First-principles data

crystal  symmetry  experiment  method  remark  result
NaHClF  Ima2  -  DFT-HSE06  -  calculated minimum direct band gap 6.54 eV
CsNiF4  P-62m, no. 189  -  r2SCAN+U  -  magnetic moment 0.00 μB/atom
NdHg3  Pm-3m, no. 221  -  DFT-PBE  4f moments left out  magnetic moment 0.00 μB/atom
SrEuZr2O6  Cmmm, no. 65  -  DFT-r2SCAN  -  formation energy from the elements -3.55 eV per atom
perovskite-type EuRh3B  -  volume 14.69 Å³/atom (diffraction)  DFT-PBE  -  V/N 15.2 A^3/atom
Cs3Au3SbAs  R3m, no. 160  -  DFT-r2SCAN  -  electronic contribution to the dielectric constant from r2SCAN 6.99
Pt5AgP  P4/mmm, no. 123  -  DFT-r2SCAN  -  V/N 15.5 A^3/atom
CaGe(PO4)2  C2/c, no. 15  -  DFT-r2SCAN  -  magnetic moment 0.00 μB/atom
SrHfGeO5  C2/c, no. 15  -  DFT-HSE06  -  formation energy from the elements -2.87 eV per atom
Zr4C3S  P63/mmc  -  DFT-PBE  -  formation energy from the elements -1.11 eV per atom
K2LaBr5  Pnma, no. 62  -  DFT-HSE06  -  calculated bandgap 5.28 eV
Ba2Al6S11  P1, no. 1  -  HSEsol  -  calculated minimum direct band gap 3.70 eV; mass density 3.02 g/cm³; signed distance to the hull of all other phases (positive above) 48 meV atom⁻¹
iron(III) tantalate (FeTaO4)  P21/c, no. 14  FeTaO4 (P42/mnm): ordered moment 2.96 μB (for Fe, 77 K)  r2SCAN+rVV10  -  maximum magnetic moment on an individual atom 3.88 μ_B; saturation magnetic polarisation Js 0.00 T; E(lowest non-FM order) − E(FM) -146 meV per magnetic atom
Pd2AuHg  Fm-3m, no. 225  -  DFT-r2SCAN  -  mass density 15.03 g/cm³; signed distance to the hull of all other phases (positive above) -14 meV atom⁻¹; cohesive energy of the solid 3.23 eV per atom; D(EF) 0.30 per eV per atom
TlAg2SiTe4  I-42m  -  DFT-r2SCAN  -  incompressibility 32 GPa
SrPt2Al4Sn  P4mm, no. 99  -  DFT-PBE  -  mass density 7.11 g/cm³; signed distance to the hull of all other phases (positive above) 60 meV atom⁻¹; cohesive energy of the solid 4.47 eV per atom; D(EF) 0.36 per eV per atom